Task: estimate the HSE06 result for Au2CuIn (P4/mmm).
Answer: calculated band gap 0.00 eV

Task: estimate the HSE06+D3 result for Ga7AlSe5S3 (P3m1) (+2.25% shear strain between [1-100] and [11-20]).
Answer: calculated band gap 2.01 eV

Q: What does PBEsol give for TaNb5C6 (R32)?
A: The calculated band gap is 0.00 eV.

Task: estimate the HSE06 result for MnAu3Ga (P2_1/m) (spin-restricted).
Answer: calculated band gap 0.00 eV

Q: What does M06-SX give for Ag3NO3Se (R3c) (+1% axial strain in the [1-100] direction)?
A: The calculated band gap is 2.17 eV.

Q: What does optB88-vdW give for ordered SnS0.5Se1.5 (C2/m) (C2/m atomic arrangement with 39% mixed pairs)?
A: The calculated band gap is 1.46 eV.

Task: estimate the TASK result for CuGaSi2O6 (R3).
Answer: calculated band gap 1.34 eV

Q: What does PBEsol give for Ru2Ni9As (P4/mmm)?
A: The calculated band gap is 0.00 eV.

Q: What does LC-ωPBE give for Sc2Al3BN6 (R3) (+1% biaxial strain in the (0001) plane)?
A: The calculated band gap is 9.67 eV.

Q: What does HSE06 give for ordered Hf0.6Ti0.4Se1.8Te0.2 (P3m1)?
A: The calculated band gap is 0.00 eV.

Q: What does HSE12s give for inverse Heusler Fe2CoSi (F-43m) (+3% biaxial strain in the (001) plane, other dimensions held)?
A: The calculated band gap is 0.00 eV.

Task: estimate the HSE06 result for Ba2Zn2Se3S (P1).
Answer: calculated band gap 2.87 eV

Q: What does TPSSh give for YAgSe2 (C2/m)?
A: The calculated band gap is 2.44 eV.

Task: estimate the RS-DDH result for lanthanum yttrium oxide (Pm-3m).
Answer: calculated band gap 3.64 eV

Task: estimate the vdW-DF-cx result for LaTa2Si2C (P4/mmm).
Answer: calculated band gap 0.00 eV

Q: What does r²SCAN give for V7Ru (Im-3m)?
A: The calculated band gap is 0.00 eV.

Task: estimate the PBEsol+D3(BJ) result for I2Br (C2) (-1% axial strain in the [100] direction).
Answer: calculated band gap 1.12 eV

Q: What does r²SCAN give for hexagonal Ni3Sn?
A: The calculated band gap is 0.00 eV.
When Ni3Sn (P63/mmc) is measured, the band gap is 0 eV (a metal, no gap).

Task: estimate the LDA result for Ti3MoAl2 (P-3m1) (+0.75% axial strain in the [0001] direction).
Answer: calculated band gap 0.00 eV

Task: estimate the PBEsol result for Ag2ZnSiSSe3 (Cm) (biaxially strained by -1.2% in the (001) plane).
Answer: calculated band gap 0.74 eV

Task: estimate the HSE06 result for ZrHg2Sb (I-4m2) (-1.6% biaxial strain in the (001) plane).
Answer: calculated band gap 0.00 eV

Task: estimate the mBJ result for LiSr2AuO4 (P4/mmm) (+2% (001) biaxial strain, out-of-plane dimension fixed).
Answer: calculated band gap 2.65 eV

Q: What does HSE06 give for TiMoPt4Ag2 (P-4m2)?
A: The calculated band gap is 0.00 eV.

Q: What does LDA give for TiAuTl2 (P4/mmm)?
A: The calculated band gap is 0.00 eV.